According to r2SCAN, ordered In0.75Ga0.25S (Cmmm, orthorhombic) (in the In3GaSe4 lattice) (remark: without LO-TO splitting) has a maximum zone-center phonon frequency (no LO-TO splitting) of 218 cm^-1.
According to GFN1-xTB (tight binding), ordered InSb0.2As0.8 (R3m, rhombohedral) (remark: without LO-TO splitting) has a maximum zone-center phonon frequency (no LO-TO splitting) of 233 cm^-1.
According to MACE-MPA-0 (machine-learned potential), CdCr2SiO6 (P-3m1) (remark: doubtful: it relaxed to a cell whose proportions differ from the given one's by over 8%; without LO-TO splitting) has a maximum zone-center phonon frequency (no LO-TO splitting) of 735 cm^-1.
At the PBEsol level, NaO (P42/mmc) (remark: without LO-TO splitting) shows a maximum zone-center phonon frequency (no LO-TO splitting) of 412 cm^-1. In experiments on NaO (P-62m), the highest zone-centre phonon is 793 cm⁻¹ (powder, Raman spectroscopy).
According to MACE-MPA-0 (machine-learned potential), ordered In0.4Al0.6Sb0.2As0.8 (Cm, monoclinic) (remark: without LO-TO splitting) has a maximum zone-center phonon frequency (no LO-TO splitting) of 333 cm^-1.
At the MACE-MPA-0+D3(BJ) (machine-learned potential) level, NbCsO3 (Amm2, orthorhombic) (remark: without LO-TO splitting) shows a maximum zone-center phonon frequency (no LO-TO splitting) of 826 cm^-1.
At the PBEsol level, rock-salt CdTe (remark: without LO-TO splitting) shows a maximum zone-center phonon frequency (no LO-TO splitting) of 85 cm^-1. Measurements on CdTe (F-43m) find a highest zone-centre phonon of 141 cm⁻¹ (Raman scattering).
According to MACE-MPA-0 (machine-learned potential), FeAlBi2O6 (R3, rhombohedral) (remark: not the ground state; without LO-TO splitting) has a maximum zone-center phonon frequency (no LO-TO splitting) of 616 cm^-1.
At the rigid-ion Morse (force field) level, ordered Ba0.5Sr0.5TiO3 (Amm2, orthorhombic) (under biaxial strain of -1.2% in the (001) plane) (remark: doubtful; without LO-TO splitting) shows a maximum zone-center phonon frequency (no LO-TO splitting) of 712 cm^-1.
At the SevenNet-0 (machine-learned potential) level, Ni2PtMn (P2/m, monoclinic) (remark: without LO-TO splitting) shows a maximum zone-center phonon frequency (no LO-TO splitting) of 258 cm^-1.
According to AM05, ordered Al0.2Ga0.8 (P4/nbm, tetragonal) (remark: without LO-TO splitting) has a maximum zone-center phonon frequency (no LO-TO splitting) of 285 cm^-1.
At the PBE level, fluorite-type Sn2Pt (remark: without LO-TO splitting) shows a maximum zone-center phonon frequency (no LO-TO splitting) of 132 cm^-1.
At the r²SCAN+rVV10 level, trigonal Se (-1.5% strain applied along the [11-20] axis) (remark: doubtful: it relaxed to a cell whose proportions differ from the given one's by over 8%; without LO-TO splitting) shows a maximum zone-center phonon frequency (no LO-TO splitting) of 229 cm^-1. Experimentally, unstrained Se (trigonal, P3121) has a highest zone-centre phonon of 237 cm⁻¹ (A1 Raman).
At the PBEsol level, HfGeO4 (Pmmn, orthorhombic) (remark: without LO-TO splitting) shows a maximum zone-center phonon frequency (no LO-TO splitting) of 772 cm^-1.
According to RPBE, MgC2 (C2/c, monoclinic) (remark: without LO-TO splitting) has a maximum zone-center phonon frequency (no LO-TO splitting) of 1872 cm^-1.
According to PBEsol, wurtzite ZnS (P63mc) (+2.25% uniaxial strain along [0001], other dimensions held) (remark: without LO-TO splitting) has a maximum zone-center phonon frequency (no LO-TO splitting) of 321 cm^-1. Measurements on unstrained ZnS (F-43m) find a highest zone-centre phonon of 276.9 cm⁻¹ (inelastic neutron scattering at room temperature).
At the PET-MAD-S 1.6 (machine-learned potential) level, CSi9 (R3m, rhombohedral) (remark: without LO-TO splitting) shows a maximum zone-center phonon frequency (no LO-TO splitting) of 754 cm^-1.
At the PBEsol level, Mg3RuC4 (Immm) (remark: without LO-TO splitting) shows a maximum zone-center phonon frequency (no LO-TO splitting) of 1423 cm^-1.
According to PBEsol, Rh2O3 (R-3c, rhombohedral) (under biaxial strain of +1% in the (0001) plane) (remark: without LO-TO splitting) has a maximum zone-center phonon frequency (no LO-TO splitting) of 618 cm^-1.
According to PBE, ReO3-type WO3 (+1.2% strain applied along the [111] axis) (remark: without LO-TO splitting) has a maximum zone-center phonon frequency (no LO-TO splitting) of 560 cm^-1.
According to MACE-MPA-0 (machine-learned potential), C15 Laves phase V2Ta (remark: without LO-TO splitting) has a maximum zone-center phonon frequency (no LO-TO splitting) of 241 cm^-1.
At the SevenNet-0 (machine-learned potential) level, Al4Ni3Cu (P4/mmm, tetragonal) (remark: without LO-TO splitting) shows a maximum zone-center phonon frequency (no LO-TO splitting) of 328 cm^-1.
According to r2SCAN, Ge2Si (Fm-3m, cubic) (remark: without LO-TO splitting) has a maximum zone-center phonon frequency (no LO-TO splitting) of 227 cm^-1.
According to PBE+D3(BJ), In2Ga2AlSb5 (Imm2) (remark: without LO-TO splitting) has a maximum zone-center phonon frequency (no LO-TO splitting) of 311 cm^-1.
At the PET-OMat-S+D3(BJ) (machine-learned potential) level, a sheet of WSSe (strained +2% along both in-plane axes) (remark: without LO-TO splitting) shows a maximum zone-center phonon frequency (no LO-TO splitting) of 411 cm^-1.
At the PET-OMat-S+D3(BJ) (machine-learned potential) level, InGaSe2 (P-6m2) (remark: without LO-TO splitting) shows a maximum zone-center phonon frequency (no LO-TO splitting) of 286 cm^-1.
According to GFN1-xTB (tight binding), B6N5P (P-6m2, hexagonal) (remark: without LO-TO splitting) has a maximum zone-center phonon frequency (no LO-TO splitting) of 2028 cm^-1.
According to SevenNet-l3i5 (machine-learned potential), ScGaO3 (C2/m) (remark: without LO-TO splitting) has a maximum zone-center phonon frequency (no LO-TO splitting) of 692 cm^-1.
According to CHGNet 0.3.0 (machine-learned potential), PtGe (F-43m) (on the lattice of SnGe) (remark: without LO-TO splitting) has a maximum zone-center phonon frequency (no LO-TO splitting) of 67 cm^-1.
At the LDA level, TiTaSi2 (Cmmm, orthorhombic) (under biaxial strain of +0.8% in the (010) plane) (remark: without LO-TO splitting) shows a maximum zone-center phonon frequency (no LO-TO splitting) of 372 cm^-1.
According to SevenNet-l3i5 (machine-learned potential), Zn2Mg2OF6 (Pmmn, orthorhombic) (remark: without LO-TO splitting) has a maximum zone-center phonon frequency (no LO-TO splitting) of 581 cm^-1.
At the PET-OMat-S (machine-learned potential) level, RuTi (P4/nmm, tetragonal) (in the TiCu lattice) (remark: without LO-TO splitting) shows a maximum zone-center phonon frequency (no LO-TO splitting) of 306 cm^-1.